1. Heusler Ni2TiGa in Fm-3m: revTPSS unit cell dimension a 5.810 angstrom [lab value: a = 5.88 Å (diffraction)]
2. orthorhombic GeS in Pnma: LDA static relative permittivity 34 [lab value: static permittivity 25.1 (along c)]
3. O'3-NaNiO2: r2SCAN+D3 net spin moment 0.2 μ_B/atom
4. Na2Ti6O13 in C2/m: r2SCAN E_f -3.2 eV per atom [lab value: formation enthalpy -6320 kJ/mol (powder, 298.15 K, hydrofluoric acid solution calorimetry)]